Simulation summary

According to PET-OMat-S (machine-learned potential), CuAu-ordered Ga₀.₅Al₀.₅N has an average volume per atom of 11.2 Å³ per atom.

At the PBEsol level, CoNiAl₂ (Pmma) shows an average volume per atom of 11.5 Å³ per atom.

According to PBEsol, ordered Hf₀.₅Zr₂.₅N₄ (I4̄) has an average volume per atom of 15.5 Å³ per atom.

At the PBEsol level, rutile molybdenum dioxide (P4₂/mnm) shows an average volume per atom of 11.2 Å³ per atom. As measured, it has a volume of 11.02 Å³/atom (diffraction).

According to rev-vdW-DF2, ordered GeSe₀.₂₅S₀.₇₅ (R3m) has an average volume per atom of 22.0 Å³ per atom.

According to PBE, WP₂ (tungsten diphosphide) (P6̄m2) has an average volume per atom of 16.7 Å³ per atom. In the lab, WP2 (Cmc21) shows a volume of 14.64 Å³/atom (diffraction).

According to PBE, W₂Mo (Cmmm) has an average volume per atom of 16.0 Å³ per atom.

At the LDA level, ordered CdZnSn₀.₅Ge₀.₅O₄ (Pmm2) shows an average volume per atom of 11.9 Å³ per atom.

According to PBE+U, ordered Ba₀.₅Sr₀.₅ZrO₃ (R3m) has an average volume per atom of 14.9 Å³ per atom.

At the PBE level, CuAgCd (Cmcm) shows an average volume per atom of 17.4 Å³ per atom.

According to rev-vdW-DF2, SnBiSbTe₄ (R3m) has an average volume per atom of 33.4 Å³ per atom.

According to PET-OMat-S (machine-learned potential), TaAl (P6̄m2) has an average volume per atom of 17.2 Å³ per atom.

According to PBEsol, Ti₂CoIrSb₂ (P4̄m2) has an average volume per atom of 17.7 Å³ per atom.

According to PBEsol, PdSeTe (Pca2₁) has an average volume per atom of 21.4 Å³ per atom.

At the PBEsol level, ordered Mg₀.₅Zn₀.₅Ga₂O₄ (F4̄3m) shows an average volume per atom of 10.6 Å³ per atom.

According to PET-OMat-S (machine-learned potential), Si (silicon) (Cmcm) has an average volume per atom of 20.4 Å³ per atom. As measured, Si (Fd-3m) has a volume of 20.02 Å³/atom (diffraction).

At the SevenNet-l3i5 (machine-learned potential) level, Mg₂PCl (P3m1) shows an average volume per atom of 21.5 Å³ per atom.

At the PBE+D3(BJ) level, BiIr2NbS8 (Pmn21) shows an average volume per atom of 19.9 Å³ per atom.

At the PBE+D3(BJ) level, BiAsSb₂S₂Te₄ (Cm) shows an average volume per atom of 28.7 Å³ per atom.

According to r2SCAN, ordered Mg₀.₅Zn₀.₅O (C2/m) has an average volume per atom of 9.5 Å³ per atom.

At the MACE-MPA-0 (machine-learned potential) level, chalcopyrite MgSnAs₂ shows an average volume per atom of 28.4 Å³ per atom.

At the PBEsol+D3(BJ) level, TeSe (C2) (remark: doubtful: it relaxed to a cell whose proportions differ from the given one's by over 8%) shows an average volume per atom of 26.1 Å³ per atom.

At the LDA level, t-hafnium oxide shows an average volume per atom of 10.6 Å³ per atom. As measured, HfO2 (P21/c) has a volume of 11.53 Å³/atom (diffraction).

According to PW91, GaAl₂P₃ (Imm2) has an average volume per atom of 21.0 Å³ per atom.

At the PBEsol level, TiNbMo₂ (Imm2) shows an average volume per atom of 15.9 Å³ per atom.

At the PBEsol level, Rh3Co2Ru7 (P-62m) shows an average volume per atom of 12.9 Å³ per atom.

According to LDA, ordered Sn₀.₅Ge₀.₅Bi₂Te₄ (C2/m) has an average volume per atom of 32.0 Å³ per atom.

At the PET-OMAD-S (machine-learned potential) level, wurtzite magnesium telluride shows an average volume per atom of 33.3 Å³ per atom. Experimentally, it has a volume of 32.42 Å³/atom (diffraction).

At the PET-OMAD-S (machine-learned potential) level, TaZrN (P4/nmm) shows an average volume per atom of 14.5 Å³ per atom.

At the PBEsol level, SnSi₂O₆ (C2) shows an average volume per atom of 14.1 Å³ per atom.

According to PBE, ordered LuSi₂Ta₀.₅Nb₀.₅O₈ (P4̄m2) has an average volume per atom of 11.1 Å³ per atom.

According to MACE-MPA-0+D3(BJ) (machine-learned potential), ordered Cd₀.₅Hg₀.₅S₀.₅Se₀.₅ (P3m1) has an average volume per atom of 27.4 Å³ per atom.